Computed values

formula, space group, method, remark, formation enthalpy [eV per atom], experiment
Ti2N, P-31m, DFT-LDA, doubtful: it includes the strain energy of another functional's geometry, -1.56, Ti2N (P42/mnm): formation enthalpy -397.4 kJ/mol (handbook value quoted as experimental)
ZrTaAg, P4/nmm, HSE06 hybrid DFT, doubtful: it includes the strain energy of another functional's geometry, -0.04, -
Al4Co2RhIr, "P4/mmm, #123", DFT (PBEsol), -, -0.81, -
Co2RhIr3Ru4, "C2, #5", DFT (PBEsol), -, 0.05, -
Sc4CP2, "Pbam, #55", DFT (PBEsol), -, -1.13, -
YIr2GaSi, P4/nmm, r²SCAN+SOC, -, -1.03, -
Ir2HfSc, "I4/mmm, #139", PET-OMAD-S (machine-learned potential), -, -0.97, -
Al2Zn3Si3N8, "Pm, #6", DFT-LDA, doubtful: it includes the strain energy of another functional's geometry, -0.88, -
Sn2Cu9Mg, "R-3m, #166", r2SCAN meta-GGA, -, 0.03, -
Au3AgTa8, "P1, #1", PET-OMat-S (machine-learned potential), -, 0.03, -
BaSrPd2P2, P-3m1, HSE06 hybrid DFT, doubtful: it includes the strain energy of another functional's geometry, -1.10, -
Ge2SnF8, "C2/m, #12", HSE06 hybrid DFT, doubtful: it includes the strain energy of another functional's geometry, -2.30, -
Ta2PtTe3Se3, "Cm, #8", HSE06 hybrid DFT, doubtful: it includes the strain energy of another functional's geometry, -0.63, -
InAlGaP3, Cm, DFT (PBEsol), -, -0.22, -
Al2Zr3Hf, "P-3m1, #164", HSE06 hybrid DFT, -, -0.37, -
Ti2Ge, "P63/mmc, #194", HSE06 hybrid DFT, doubtful: it includes the strain energy of another functional's geometry, -0.63, -
BaPbUCoO6, F-43m, r2SCAN meta-GGA, -, -2.43, -
Zn4LuY3P4O4, "Pm, #6", vdW-DF2, doubtful: it includes the strain energy of another functional's geometry, -2.00, -
PtNbGe, "Pnma, #62", SevenNet-l3i5 (machine-learned potential), -, -0.55, -
Mg3CaO12, "C2, #5", HSE06 hybrid DFT, -, -1.18, -
Sc3Si, "Pnma, #62", r2SCAN meta-GGA, -, -0.50, -
CoSc2SiGe, "C2/m, #12", GAM, doubtful: it includes the strain energy of another functional's geometry, -0.65, -
SnHg2GeAs2P2, "C2, #5", AM05, doubtful: it includes the strain energy of another functional's geometry, -0.09, -
CuYSrSe3, "Cmcm, #63", r²SCAN+D3(BJ), -, -1.82, -